First-principles data

| Crystal | Symmetry | Theory | Remark | Energy of formation [eV/atom] | lab value |
|---|---|---|---|---|---|
| NbOSe | Cmmm | SevenNet-0 (machine-learned potential) | - | -1.53 | - |
| BaCaRu2O6 | P4/mmm | PBE | - | -1.72 | - |
| ordered InSe0.25S0.75 | Pm | PBE | doubtful: it includes the strain energy of another functional's geometry | -0.49 | - |
| AlAu | R-3m | PBE+D4 | doubtful: it includes the strain energy of another functional's geometry | -0.27 | AlAu (phase not stated): formation enthalpy = -18.5 kcal/mol (298 K) |
| Mg2TiB6 | Cmmm | revTPSS | doubtful: it includes the strain energy of another functional's geometry | -0.43 | - |
| Sc2GaAl2N5 | Imm2 | LDA | - | -1.61 | - |
| Co2BaCN | Fmmm | PBE | - | -0.10 | - |
| AlMnNd3S7 | P6_3 | PBE | - | -1.93 | - |
| GaBAl2N4 | P3m1 | PBEsol | - | -0.98 | - |
| ordered In0.75Ga0.25Te0.5Se0.5 | F222 | WC | - | -0.29 | - |
| YRbOSe | Pmm2 | r2SCAN | - | -2.19 | - |
| WSnO4 | P4/mmm | r2SCAN | doubtful: it includes the strain energy of another functional's geometry | -1.70 | WSnO4 (phase not stated): formation enthalpy = -2.009 eV/atom (298 K) |
| ordered Ba0.5Ca0.5SnO3 | Amm2 | r2SCAN | - | -2.40 | - |
| Zr3SiO8 | Amm2 | PW91 | doubtful: it includes the strain energy of another functional's geometry | -3.23 | - |
| NiCo2PtSi8 | C2/m | PBEsol | - | -0.55 | - |
| CuFe3 | Cmmm | PET-OMat-S (machine-learned potential) | - | 0.14 | - |
| aluminum orthotantalate (AlTaO4) | P-4m2 | RPBE | doubtful: it includes the strain energy of another functional's geometry | -2.45 | - |
| ordered CdS0.2Se0.8 | R3m | PBEsol | - | -0.57 | - |
| ordered VGe0.25Si1.75 | C2 | LDA | doubtful: it includes the strain energy of another functional's geometry | -0.50 | - |
| Li2BaS2 | P-3m1 | r2SCAN+D3(BJ) | - | -1.89 | - |
| ZnCdNBr | R3m | PBE+D3(BJ) | - | -0.09 | - |
| copper indium oxide (CuInO2) | P4mm | PBE | - | -0.71 | - |
| divanadium pentoxide (V2O5) | Pbam | PBE | doubtful: it includes the strain energy of another functional's geometry | -2.25 | V2O5 (Pmmn): formation enthalpy = -373 kcal/mol (298 K) |
| Sc3InN4 | C2/c | PBE | - | -1.33 | - |
| platinum monosilicide (PtSi) | P4/nmm | MS2 | doubtful: it includes the strain energy of another functional's geometry | -0.48 | PtSi (Pnma): formation enthalpy = -120 kJ/mol (298.15 K) |
| Hf2BiNaO6 | P4mm | PW91 | doubtful: it includes the strain energy of another functional's geometry | -2.62 | - |
| lead magnoniobate (Pb3MgNb2O9) | P-3m1 | SevenNet-l3i5 (machine-learned potential) | - | -2.02 | - |
| TaNb3AsP3 | Pmm2 | PBEsol | - | -1.00 | - |
| ZrHf2Si3N8 | P1 | PBEsol | - | -1.22 | - |
| ordered W0.5Mo0.5SeTe | P3m1 | rev-vdW-DF2 | - | -0.35 | - |
| Sn2LaTaO6 | Pmm2 | PBEsol | - | -2.25 | - |
| InBa2NbO6 | P4/mmm | PBEsol | - | -2.69 | - |